First-principles data

* NaAgBr2 (space group P3m1): GGA-PBEsol CBM effective mass 0.26 mₑ
* tetragonal SmCe (space group P4/mmm, no. 123): PET-OMat-S (machine-learned potential) (remark: without LO-TO splitting) highest phonon wavenumber at q = 0 (without LO–TO splitting) 105 1/cm
* TaTi4C5 (space group I4/mmm), -0.8% biaxial strain in the (100) plane: PET-MAD-S 1.6 (machine-learned potential) ΔE vs. the undeformed cell 2.254 meV/atom, mean biaxial stress (tension positive) -4.356 GPa
* monoclinic TiPtTe$_{4}$ (space group P2/m, no. 10), under an applied pressure of 4 GPa: PBE+D3(BJ) density of states within about 0.2 eV of the Fermi energy 0.583 states/eV per atom, spin polarization near the Fermi level 12.74 %, largest atomic spin magnetic moment 0.131 μ_B
* trigonal Pb$_{2}$Mg$_{2}$S$_{3}$Se (space group P3m1, no. 156): GGA-PBEsol hole effective mass (harmonic mean over directions) 1.142 mₑ
* Ta2NbMoCo8 (space group P3m1), -0.8% uniaxial strain along [0001]: GGA-PBE lattice constant a 4.771 angstrom, c 7.654 angstrom, density ρ 11.25 g/cm³, average nearest-neighbour interatomic distance 2.478 angstrom, shortest Ta–neighbor distance in the first coordination shell 2.703 angstrom, maximum distance from Ta to its first-shell neighbors 2.961 angstrom
* wurtzite cadmium(II) selenide, (11$\bar{2}$0) biaxial strain, ε$_{∥}$ = +1.6%, ε$_{⊥}$ = 0: GGA-PBE ΔE vs. the undeformed cell 4.630 meV/atom, mean biaxial stress (tension positive) 1.502 GPa
* orthorhombic InB$_{2}$N$_{3}$ (space group Amm2, no. 38): rVV10 (remark: without LO-TO splitting) highest phonon wavenumber at q = 0 (without LO–TO splitting) 1388 1/cm
* orthorhombic Ba$_{3}$SrZr$_{2}$O$_{8}$ (space group Amm2, no. 38), +1.5% uniaxial deformation along [001]: GGA-PBEsol computed min. direct gap 3.183 eV
* hexagonal graphite (carbon), -1% isotropic strain within the (0001) plane: r2SCAN+rVV10 (remark: without LO-TO splitting) highest phonon wavenumber at q = 0 (without LO–TO splitting) 1661 1/cm; vs measured: unstrained C (graphite, P63/mmc): highest zone-centre phonon 1587 cm⁻¹ (single crystal, E1u mode, infrared-active)
* orthorhombic LiScSe$_{2}$ (space group Pna2$_{1}$, no. 33), keeping the LiInSe$_{2}$ lattice: r²SCAN (remark: doubtful) hole effective mass (harmonic mean over directions) 2.367 mₑ
* orthorhombic InGa$_{2}$As$_{2}$Sb (space group Imm2, no. 44): PET-OMat-S (machine-learned potential) K$_{0}$ 49 GPa
* ZnN2 (space group I4/mmm): GGA-PBE density of states within about 0.2 eV of the Fermi energy 0.530 states/eV per atom, average Fermi velocity 5.737 10⁵ m/s
* hexagonal MgFBr (space group P6$_{3}$/mmc, no. 194), +2.4% uniaxial deformation along [1$\bar{1}$00]: LAK computed min. direct gap 4.619 eV
* rock-salt SnSe (space group Fm-3m), -1.5% uniaxial strain along [001]: r²SCAN volume per atom 26.9 Å³/atom; vs measured: unstrained SnSe (Fm-3m): volume 27.27 Å³/atom (diffraction)
* orthorhombic TaZn$_{2}$ (space group Cmmm, no. 65): GGA-PBEsol density of states within about 0.2 eV of the Fermi energy 0.295 states/eV per atom